Simulation summary

HSE03 gives Au5Ag (P2/m) a volume of 17.6 Å³ per atom. DFT (r2SCAN) predicts that K2MgGeO4 (I-4) has a formation energy of -2.20 eV per atom. hybrid DFT (HSE06) predicts that tetragonal Ti-Cu-In compound TiCu3In4 (P4/mmm) has a volume of 17.7 Å³ per atom. HSE06+BSE gives monoclinic CsF6Ge2Rb (Pm) a binding energy of the lowest direct exciton of 1.727 eV, an energy of the lowest bright exciton of 3.257 eV and a refractive index at 589 nm with excitons of 1.754. PET-OMAD-S (machine-learned potential) gives WTi2Al (P42/mmc) a bulk modulus of 148 GPa. r2SCAN+SOC gives monoclinic cesium thallium indium bromide (CsTl2InBr4) (P2/m) a theoretical band gap of 2.32 eV. SevenNet-0 (machine-learned potential) gives tetragonal Co-Pt compound CoPt (P4/nmm) a volume of 13.9 Å³ per atom. In experiments on CoPt (P4/mmm), the volume is 13.34 Å³/atom (diffraction). CAM-B3LYP predicts that rhombohedral magnesium zinc sulfide (Mg2Zn5S7) (R3m) has a theoretical smallest direct gap of 6.262 eV. DFT-PBEsol gives trigonal sodium platinum oxide (Na2PtO2) (P-3m1) a formation energy of -0.63 eV per atom. DFT (r2SCAN) predicts that tetragonal Ba2Br2MgS2 (I4/mmm) (-1% biaxial strain in the (100) plane) has a lowest optical phonon at the zone centre (negative if imaginary) of 54.33 cm⁻¹, a mean electronic relative permittivity of 3.989 and a long-wavelength refractive index (mean over directions) of 1.997. DFT (r2SCAN) gives triclinic Hg6S2Se3Te (P1) a formation energy of -0.23 eV per atom. hybrid DFT (HSE06) gives tetragonal Ta-Co compound Ta2Co (I4/mcm) a formation energy of -0.05 eV per atom. PBEsol+D4 gives zincblende cadmium sulphide a volume of 24.2 Å³ per atom. Experimentally, it has a volume of 24.81 Å³/atom (diffraction). PET-OMat-S (machine-learned potential) gives trigonal titanium oxide (Ti6O) (P-31m) (+2.4% uniaxial strain along [0001]) (remark: without LO-TO splitting) a highest zone-center phonon frequency of 480 cm⁻¹. DFT-PBEsol gives tetragonal At2Cd (I-42d) a hole mass (harmonic mean over directions) of 0.381 m_e, a shear modulus (Hill average) of 5.04 GPa, a Young's modulus (Hill average) of 12.83 GPa, an elastic constant C11 of 12.95 GPa, an elastic constant C12 of 5.82 GPa and an elastic constant C13 of 8.41 GPa. PBEsol+D3 predicts that trigonal CaIO6Tl (P312) (remark: doubtful) has a hole mass (harmonic mean over directions) of 5.001 m_e. DFT (LDA) predicts that MgZnGe2O6 (R3) has a longitudinal speed of sound in a polycrystal of 7.427 km/s, a transverse speed of sound in a polycrystal of 3.922 km/s and an elastic Debye temperature of 615.0 K. DFT-PBEsol gives tetragonal Ir-Cu-Zn-Ga compound IrCuZnGa (I-4m2) a density of states within about 0.2 eV of the Fermi level of 0.310 states/eV per atom and a mean Fermi velocity of 7.158 10⁵ m/s. HISS gives orthorhombic Cu-In compound Cu2In (Cmcm) (+1.5% biaxial strain in the (001) plane) (remark: without LO-TO splitting) a highest zone-center phonon frequency of 208 cm⁻¹. DFT-PBEsol predicts that TiSi2-type titanium digermanide has a volume of 15.5 Å³ per atom. Experimentally, it has a volume of 15.97 Å³/atom (diffraction). r2SCAN-L gives NiIn4 (Pm-3m) a formation energy of -0.03 eV per atom. PET-OMat-S (machine-learned potential) predicts that Cd2GeSiBi4 (I-4) (at 3 GPa) (remark: without LO-TO splitting) has a highest zone-center phonon frequency of 297 cm⁻¹. DFT (r2SCAN) predicts that orthorhombic Ti-Mo compound TiMo7 (Cmmm) has a resistivity at 300 K of 5.8 μΩ cm. DFT (r2SCAN) gives cubic Sr-Zn compound Sr4Zn (Pm-3m) a volume of 50.1 Å³ per atom.